Calculated properties

We ran LDA on Al₄P₂AsSb (R3m) (remark: doubtful: the gap is so narrow that the bands may be inverted) and found that its hole mass (harmonic mean over directions) is 0.270 m_e.

When Ag₂CdSe₄ (I4₁/a) is calculated with GGA-PBEsol, the lowest optical phonon at the zone centre (negative if imaginary) is 35.37 cm⁻¹.

We ran r²SCAN on NaTbO₂ (I4₁/amd) (-0.5% isotropic strain within the (001) plane) (remark: without LO-TO splitting) and found that its top optical phonon is 408 cm-1.

When MnCo₂Pd (P4mm) (under 9 GPa) is calculated with PBEsol+SOC, the net moment is 1.82 μB/atom.

When TiIrRuSn (I-4m2) is calculated with GGA-PBEsol, the elastic Debye temperature is 376.7 K.

When scheelite-type YVO₄ (-1% [001] uniaxial strain) is calculated with r²SCAN, the lattice constant a is 5.042 Å, the lattice constant c is 11.09 Å, the density is 4.803 g/cm³, the mean distance to the nearest neighbour is 1.828 Å, the shortest distance from V to its first shell of neighbours is 1.722 Å and the longest distance from V to its first shell of neighbours is 1.722 Å. In the lab, unstrained YVO4 (I41/a) shows a = 5.04, c = 11.24 Å (powder, X-ray diffraction). In the lab, unstrained YVO4 (I41/amd) shows a density of 4.22 g/cm³ (298 K).

When Ag₂ZnSnS₄ (Pc) (-0.75% isotropic strain within the (001) plane) is calculated with r²SCAN, the energy relative to the unstrained cell is 0.647 meV/atom and the mean in-plane stress, positive in tension is -0.598 GPa.

We ran PET-OMat-S+D3(BJ) (machine-learned potential) on Cs₂MgH₄ (I4/mmm) and found that its volume is 18.9 Å³/atom. When Cs2MgH4 (Pnma) is measured, the volume is 23.59 Å³/atom (diffraction).

We ran TM on LaGaSe₂ (Pmn2₁) and found that its energy of formation is -1.44 eV/atom.

When PbWF₆ (Fm3̄m) is calculated with MS-PBEl, the volume is 22.2 Å³/atom.

When Zr2NiSi (P21/m) is calculated with HSE, the energy of formation is -0.74 eV/atom.

When BaMg2InGa (I4mm) is calculated with r²SCAN, the resistivity from phonons at 300 K (in the basal plane) is 21.77 μΩ cm, the resistivity from phonons at 300 K (along c) is 13.64 μΩ cm, the electron-phonon coupling constant λ is 0.328 and the electrons' mean free path at 300 K is 10.16 nm.

When LiNa₂BN₂ (I4/mmm) is calculated with GGA-PBEsol (remark: without LO-TO splitting), the top optical phonon is 1695 cm-1.

We ran LDA on FeRuB₂ (Imm2) and found that its energy of formation is -0.30 eV/atom.

We ran r2SCAN+SOC on BaIr₂Ni (R3m) and found that its density of states within about 0.2 eV of the Fermi level is 0.986 states/eV per atom and its mean Fermi velocity is 1.181 10⁵ m/s.

We ran rVV10 on ClF₅ (Cmc2₁) (remark: doubtful: two programs disagree under rVV10) and found that its computed band gap is 2.86 eV.